Volume, by material and method

B32 LiZn. Experiment gives 15.14 Å³/atom (diffraction). Calculations give 14.25 Å³/atom with PET-MAD-S 1.6 (machine-learned potential), 14.68 Å³/atom with SevenNet-l3i5 (machine-learned potential), 13.9 Å³/atom with DFT-PBEsol, 14.63 Å³/atom with PW91, 14.17 Å³/atom with DFT-r2SCAN, 14.66 Å³/atom with DFT-PBE, 14.58 Å³/atom with PET-OMat-S (machine-learned potential) and 13 Å³/atom with DFT (LDA).

Pb4Sb6S13 (P1). In the lab it is 25.01 Å³/atom (diffraction). Calculations give 26.21 Å³/atom with rVV10 and 24.81 Å³/atom with r2SCAN+rVV10.

gamma-Cu2V2O7. Experiment gives 12.24 Å³/atom (diffraction). Calculations give 12.2 Å³/atom with r2SCAN+U, 12.73 Å³/atom with r2SCAN+U+rVV10 and 12.14 Å³/atom with DFT-r2SCAN.

GdB6 (Pm-3m). Measurements give 9.93 Å³/atom (diffraction). Calculations give 9.87 Å³/atom with rev-vdW-DF2, 9.794 Å³/atom with DFT-HSE06, 9.85 Å³/atom with DFT-r2SCAN, 9.76 Å³/atom with DFT-PBEsol, 9.94 Å³/atom with DFT-PBE, 10.1 Å³/atom with revPBE, 9.79 Å³/atom with PBE0 and 9.51 Å³/atom with DFT (LDA).

C6H18Cl2MnN18O4 (P3). Experiment gives 9.85 Å³/atom (296 K, diffraction). Calculations give 9.31 Å³/atom with r2SCAN+rVV10.

FeTa2O6 (P42/mnm). Measurements give 11.58 Å³/atom (diffraction) and 11.52 Å³/atom (diffraction). Calculations give 11.81 Å³/atom with DFT-PBE, 11.44 Å³/atom with DFT-PBEsol, 11.63 Å³/atom with r2SCAN+U, 12.11 Å³/atom with MACE-MPA-0 (machine-learned potential), 12 Å³/atom with PET-OMat-S (machine-learned potential), 11.54 Å³/atom with DFT-r2SCAN, 11.99 Å³/atom with PBE+U and 11.45 Å³/atom with r2SCAN+rVV10.

C2H12N12O4 (C2/c). Experiment gives 9.21 Å³/atom (173 K, diffraction). Calculations give 8.952 Å³/atom with r2SCAN+D4, 9.124 Å³/atom with rVV10, 8.957 Å³/atom with PET-MAD-S 1.6+D3(BJ) (machine-learned potential), 9.029 Å³/atom with HSE06+D3 and 8.931 Å³/atom with r2SCAN+D3(BJ).

Mn23C6 (Fm-3m). In the lab it is 10.25 Å³/atom (298 K, diffraction). Calculations give 9.766 Å³/atom with CHGNet 0.3.0 (machine-learned potential) and 10.42 Å³/atom with DFT-r2SCAN.